{"compound": "ScCuOTe", "space_group": "Pmm2", "method": "GGA-PBEsol", "formation enthalpy [eV/atom]": -1.42}
{"compound": "TiCoAl", "space_group": "No. 156", "method": "PET-OMat-S (machine-learned potential)", "formation enthalpy [eV/atom]": -0.13}
{"compound": "ErV", "space_group": "No. 187", "method": "PET-OMat-S (machine-learned potential)", "remark": "doubtful: it relaxed to a cell whose proportions differ from the given one's by over 8%", "formation enthalpy [eV/atom]": 0.65}
{"compound": "WReS4", "space_group": "P-6m2", "method": "rev-vdW-DF2", "formation enthalpy [eV/atom]": -0.67}
{"compound": "hexagonal Mg2Ni", "space_group": "P6222", "method": "PW91", "remark": "doubtful: it includes the strain energy of another functional's geometry", "formation enthalpy [eV/atom]": -0.15, "measured": "formation enthalpy -39.57 kJ/mol (calorimetry)"}
{"compound": "Cd₃SeTe₂", "space_group": "No. 8", "system": "Cm chemical order, 39% hetero-pairs", "method": "GGA-PBEsol", "formation enthalpy [eV/atom]": -0.43}
{"compound": "HfZrC₂", "space_group": "No. 129", "method": "SevenNet-l3i5 (machine-learned potential)", "formation enthalpy [eV/atom]": -0.93}
{"compound": "InGaNAs", "space_group": "Pmm2", "method": "PET-OMat-S (machine-learned potential)", "formation enthalpy [eV/atom]": -0.01}